Simulation summary

In the lab, GaN (P63mc) shows a zone-centre TO phonon of 559 cm⁻¹ (wurtzite, E1, unstrained). We ran HSEsol on GaN (remark: the highest polar mode's) and found that its frequency of the q = 0 transverse optical mode is 573 cm-1.
When GdSi (Pnma) is calculated with r2SCAN+D3, the formation energy per atom is -0.88 eV atom⁻¹.
Experimentally, RbF (Fm-3m) has a volume of 22.43 Å³/atom (diffraction). We ran RPBE on rock-salt RbF (Fm-3m) and found that its V/N is 26.0 Å^3/atom.
We ran HSE06 on LiNO3 (R-3c) and found that its V/N is 9.7 Å^3/atom.
We ran optB86b-vdW on Rb2CuCl4 (Cmce) and found that its isotropic shear modulus is 8.09 GPa, its E_iso is 21.1 GPa, its Poisson's ratio of a randomly oriented polycrystal is 0.304, its elastic stiffness c11 is 46.6 GPa, its elastic stiffness c12 is 13.6 GPa and its elastic stiffness c13 is 13.5 GPa.
In the lab, CsPb2Br5 (I4/mcm) shows an optical gap of 3.54 eV (tetragonal layered, powder, solid-state electronic absorption). When tetragonal CsPb2Br5 (I4/mcm) (on the r2SCAN+rVV10 structure) is calculated with r2SCAN0, the calculated band gap Eg is 4.83 eV.
In experiments on LiCuVO4 (Imma), the ordered moment is 0.31 μB (orthorhombically distorted inverse spinel, single crystal, for Cu, elastic neutron diffraction). We ran r2SCAN on distorted inverse spinel LiCuVO4 and found that its Cu spin magnetic moment ms is 0.67 Bohr magnetons.
When Bi3O4Cl (C2/c) is calculated with B3LYP, the lattice constant a is 20.049 angstrom, the length of lattice vector b is 5.809 angstrom, the cell length c is 5.871 angstrom and the interaxial angle β is 106.00 °.